r²SCAN run on PbAl2S4 (space group Cccm), neutral H interstitial, 28-atom cell finished: cell spin magnetic moment = 1 μ_B, maximum spin magnetic moment on a single atom = 0.163 μ_B
PBE run on tetragonal Pb4HfZrTi2O12 (space group I4mm) finished: effective mass of electrons = 0.82 m0
revPBE run on tetragonal HfTa2O6 (space group I4/mmm), (100) face, 7.1 Å slab finished: work function φ = 2.65 eV
LDA run on rhombohedral Si3C (space group R-3m) finished: near-Fermi-level density of states (DOS, window half-width ≈ 0.4 eV) = 0.214 states/eV per atom
PBE run on CuPt-ordered Ga2AsSb, neutral As antisite on the Sb site, 28-atom supercell finished: near-Fermi-level density of states (DOS, window half-width ≈ 0.4 eV) = 0.043 states/eV per atom
PBEsol run on rutile vanadium dioxide finished: mean atomic volume = 9.7 Å³ per atom [experiment: volume = 9.77 Å³/atom (diffraction)]
PBE+D3(BJ) run on 6H-cadmium(II) iodide (space group P-3m1), two-dimensional crystal, 1L finished: mean nearest-neighbour (NN) spacing = 3.003 angstrom, height difference Δz between the highest and lowest atoms = 3.477 angstrom, lattice constant a = 4.241 angstrom
WC run on trigonal In2GaTe3 (space group P-3m1), Si replacing Ga, 1 of 4 replaced (remark: doubtful: it includes the strain energy of another functional's geometry) finished: substitution energy = 0.79 eV